DFT results

AlBaMg [I4/mmm, no. 139], uniaxial strain ∥ [110]: -2% by HSE06 → density of electronic states g(E) within roughly 0.2 eV on either side of the Fermi level 0.552 states/eV per atom, strain energy 1.676 meV/atom, σ_uniaxial (tensile > 0) -0.914 GPa
AsGa₅N₄ [Imm2, no. 44] by r2SCAN → density of electronic states g(E) within roughly 0.2 eV on either side of the Fermi level 0.048 states/eV per atom
NbMo2 [Cmcm] by LDA → density of electronic states g(E) within roughly 0.2 eV on either side of the Fermi level 0.525 states/eV per atom
Ge2Si3C3 [P3m1] by r2SCAN → density of electronic states g(E) within roughly 0.2 eV on either side of the Fermi level 0.206 states/eV per atom
LaSiZn [I4̄m2, no. 119] by vdW-DF2 → density of electronic states g(E) within roughly 0.2 eV on either side of the Fermi level 0.623 states/eV per atom
RhTa [Pmma, no. 51], in the MoRh lattice by WC → density of electronic states g(E) within roughly 0.2 eV on either side of the Fermi level 0.879 states/eV per atom, Fermi-surface average of vF 4.424 10⁵ m/s
MoPdZr₂ [P4/mmm, no. 123] by BEEF-vdW → density of electronic states g(E) within roughly 0.2 eV on either side of the Fermi level 0.659 states/eV per atom, Fermi-surface average of vF 3.692 10⁵ m/s, G_VRH 48.54 GPa, Young's modulus E in the Hill approximation 130.5 GPa, second-order elastic constant C11 229.3 GPa, second-order elastic constant C12 104.7 GPa
Mn2AlB2 MAB phase [Cmmm], +1% uniaxial strain along [100] by HSE06 → density of electronic states g(E) within roughly 0.2 eV on either side of the Fermi level 0.102 states/eV per atom, spin polarization near EF 97.93 %, largest local magnetic moment (spin contribution) 0.625 μB, strain energy 1.254 meV/atom, σ_uniaxial (tensile > 0) 4.537 GPa [lab value: unstrained Mn2AlB2 (Cmmm): ordered moment = 0.71 μB (for Mn, at 1.6 K, by neutron diffraction)]